First-principles data

r2SCAN+rVV10 gives monoclinic Sn$_{2}$Nb$_{2}$O$_{7}$ (P2$_{1}$) a V/N of 13.8 Å³ per atom.
HSE06 predicts that trigonal Zn$_{10}$Sn$_{3}$O$_{13}$ (P$\bar{3}$m1) has a computed VBM–CBM gap of 2.60 eV.
r2SCAN+rVV10 predicts that an anti-Ruddlesden-Popper Sr$_{4}$P$_{2}$O(0 0 1) slab (I4/mmm) has a surface formation energy of 0.71 J m⁻².
r²SCAN predicts that Co20B7 (I4) has a largest site-resolved magnetic moment of 1.92 Bohr magnetons, a volume magnetization μ$_{0M}$ of 1.39 T, an unsigned degree of spin polarisation at E$_{F}$ of 61 % and a min(E$_{non}$-FM) − E$_{FM}$ of 24 meV per magnetic atom.
r²SCAN predicts that hexagonal Ba$_{2}$TaF$_{9}$ (P$\bar{6}$2m) has a ΔE$_{f}$ of -3.91 eV per atom.
r2SCAN+rVV10 predicts that InGaS3 (P31c) has a V/N of 22.8 Å³ per atom.
r²SCAN predicts that orthorhombic SrLuCuS$_{3}$ (Cmcm) has a density ρ of 5.55 g/cm3, a ΔE vs. competing phases of -46 meV per atom and an energy of cohesion of 5.07 eV per atom.
r2SCAN+U predicts that orthorhombic Mn$_{4}$Sb$_{2}$O$_{9}$ (Pbcn) has a largest site-resolved magnetic moment of 4.16 Bohr magnetons, a volume magnetization μ$_{0M}$ of 0.00 T and a min(E$_{non}$-FM) − E$_{FM}$ of -44 meV per magnetic atom.
r²SCAN gives triclinic Ca$_{3}$Zr$_{5}$O$_{13}$ (P$\bar{1}$) a density ρ of 4.60 g/cm3 and an energy of cohesion of 6.97 eV per atom.
r²SCAN gives an orthorhombic PtGeO$_{4}$(1 0 0) slab (Cmmm) a surface formation energy of 1.34 J m⁻².
rev-vdW-DF2 predicts that monoclinic Bi$_{2}$Se$_{3}$ (bismuth selenide) (C2/c) has a V/N of 30.3 Å³ per atom. As measured, Bi2Se3 (R-3m) has a volume of 28.38 Å³/atom (diffraction).
r²SCAN predicts that rhombohedral Ca$_{6}$Zr$_{7}$Tc(BO$_{3}$)$_{14}$ (R$\bar{3}$) has a K$_{0}$ of 131 GPa.